| Crystal | Space group | Case | Method | Result | experiment |
|---|---|---|---|---|---|
| cesium | Im-3m | - | DFT (LDA) | mean density of states in a window of roughly ±0.2 eV centred on E_F 1.182 states/eV per atom; Fermi-surface average of v_F 5.627 10⁵ m/s; isotropic shear modulus μ (Hill approximation) 0.81 GPa; VRH Young's modulus 2.17 GPa; C11 2.46 GPa; C12 2.00 GPa | shear modulus = 0.65 GPa (bcc, 298 K), Young's modulus = 1.7 GPa, C11 = 2.47 GPa (bcc), C12 = 2.06 GPa (cubic, single crystal, 78 K) |
| S1 Se1 Sn1 | R3m | - | PBE+D3(BJ) | mass per unit volume 5.626 g cm⁻³; mean nearest-neighbor separation 2.711 angstrom; lattice parameter along the a axis 3.729 angstrom; c lattice constant 16.89 angstrom; average Sn-site bond length (6 nearest neighbors) 2.727 angstrom | - |
| Fe3Ge | Pm-3m | -1% uniaxial strain along [110] | DFT (PBEsol) | mean atomic volume 12 A^3/atom | unstrained Fe3Ge (P63/mmc): volume = 12.21 Å³/atom (diffraction) |
| N8 Si3 Zr3 | R-3m | - | DFT (PBE) | heat of formation -0.9 eV/atom | - |